Simulation summary

FeV4Ge3 (I4/mcm), (101) face, 8.5-Å-thick slab | r2SCAN+rVV10 (remark: doubtful) | theoretical VBM–CBM gap: 0.00 eV
MnTa, (110) film, approximately 13 Å thick, with Ru on the outermost Mn sites | HSE | theoretical VBM–CBM gap: 0.00 eV
CuClI (P-1), (100) face, 12.0-Å-thick slab | MVS | theoretical VBM–CBM gap: 0.00 eV
Ba3SrN2FBr (Pm) | HSE | theoretical VBM–CBM gap: 2.14 eV
In4PtSc5 (P4/mmm) | HSE12s | theoretical VBM–CBM gap: 0.00 eV
In2Ir (Fm-3m), (110) face, 8.9-Å-thick slab | HSE | theoretical VBM–CBM gap: 0.00 eV
Au4VSc (P4/mmm), (110) face, 9.7-Å-thick slab | HSE | theoretical VBM–CBM gap: 0.00 eV
NiHf2AsP (P6_3/mmc), (10-10) face, 6.5-Å-thick slab | HISS | theoretical VBM–CBM gap: 0.00 eV
MgY3N, (10-10) film, about 8 Å thick ({211} on the underlying cubic axes) | HSE | theoretical VBM–CBM gap: 0.00 eV
Ca4Co3NiO4 (Fmmm) | HSE (remark: doubtful: the run may have ended in a false, metastable or unconverged electronic or spin state) | theoretical VBM–CBM gap: 0.00 eV
Pd4Ge (Cmmm), (100) surface, 6.0 Å film | rev-vdW-DF2 | theoretical VBM–CBM gap: 0.00 eV
ordered Si0.5Ge0.5S (C2) | GW (G0W0 from r2SCAN) | theoretical VBM–CBM gap: 1.29 eV
MgBaO2 (Pnma) | sX-LDA | theoretical VBM–CBM gap: 4.59 eV
RuHf2 (P4/mmm), (101) face, 12.3-Å-thick slab | r2SCAN+SOC | theoretical VBM–CBM gap: 0.00 eV
PdSc (Cmcm), (010) face, 9.8-Å-thick slab | r²SCAN | theoretical VBM–CBM gap: 0.00 eV [observed: bulk PdSc (CsCl type, Pm-3m): band gap 0 eV (a metal, no gap)]
Ni4Pd4Pt (I4/mmm) | r²SCAN | theoretical VBM–CBM gap: 0.00 eV
CuAuRh2Sc4 (R-3m) | SOGGA | theoretical VBM–CBM gap: 0.00 eV
Sc2Hf2BiAs (Imma) | EV93 | theoretical VBM–CBM gap: 0.00 eV
TlBeCl3 (C2/m), (001) face, 10.5-Å-thick slab | HSEsol | theoretical VBM–CBM gap: 5.23 eV
In7Au2Ba3 (R-3m) | r2SCAN+SOC | theoretical VBM–CBM gap: 0.00 eV
ordered ZnSn0.5Ge0.5O3 (R3) | HSE | theoretical VBM–CBM gap: 3.36 eV
CoMgK2H6 (P-3m1), (11-20) face, 11.5-Å-thick slab | HSE | theoretical VBM–CBM gap: 0.00 eV
YScPd2Ga2 (P-3m1) | LDA | theoretical VBM–CBM gap: 0.00 eV
ZrZn2Ge2 (Cmcm), (001) face, 7.6-Å-thick slab | MS-B86bl | theoretical VBM–CBM gap: 0.00 eV
CdHg2SSe2 (Cmc21), (100) surface, 19.2 Å film | HSE | theoretical VBM–CBM gap: 1.19 eV
Ru2GeSi (Fm-3m), (110) surface, 6.3 Å film | HSEsol | theoretical VBM–CBM gap: 0.00 eV [observed: bulk RuSi0.5Ge0.5 (alloy, P213): band gap 0.2 eV (electrical transport)]
Pd2Mo (R-3m), (0001) face, 6.7-Å-thick slab | rVV10 | theoretical VBM–CBM gap: 0.00 eV
GaKSe2 (C2/c), (001) face, 5.4-Å-thick slab | r²SCAN | theoretical VBM–CBM gap: 2.99 eV
Hf3TiMo4N4 (I4mm) | GGA-PBEsol | theoretical VBM–CBM gap: 0.00 eV
Ta3Mo (Fm-3m) | HSE | theoretical VBM–CBM gap: 0.00 eV
ordered Ta0.5Nb2.5In (I4/mmm) | vdW-DF-cx | theoretical VBM–CBM gap: 0.00 eV
Hf3Fe2Cu (P4/mmm), (110) surface, 10.9 Å film | HSE | theoretical VBM–CBM gap: 0.00 eV